Computed values

RuBi₂PbO₆ (R32), at 6 GPa by DFT (PBE) => volume 16.1 Å³/atom
Hf₂CaBaO₆ (P4/mmm) by DFT (PBEsol) => electron effective mass 0.48 m_e
α-Li₂O, at 6 GPa by GW (G₀W₀@PBEsol) => calculated band gap 7.53 eV [measured: Li2O (Fm-3m) at ambient pressure: band gap 8.0 eV (single crystal)]
NbLuP₂I₂ (Pm), +4.5% biaxial strain in the (100) plane by GW (G₀W₀@PBE) (remark: doubtful) => calculated smallest direct gap 1.841 eV
Sn₆O (P3̄1m) by DFT (PBEsol) => lattice constant a 5.981 Å, lattice constant c 5.310 Å, density 7.352 g/cm³, mean distance to the nearest neighbour 2.461 Å, shortest distance from O to its first shell of neighbours 2.461 Å, longest distance from O to its first shell of neighbours 2.461 Å
Ga₄CaO₇ (C2/c), +2% biaxial strain in the (001) plane by DFT (PBE) => electron effective mass 0.35 m_e
vacancy-ordered double perovskite SnRb₂Cl₆ by DFT (PBE) => volume 31.0 Å³/atom [measured: volume 28.94 Å³/atom (diffraction)]
TiWSi₂ (P6̄m2) by WC => density of states within about 0.2 eV of the Fermi level 0.435 states/eV per atom, mean Fermi velocity 4.422 10⁵ m/s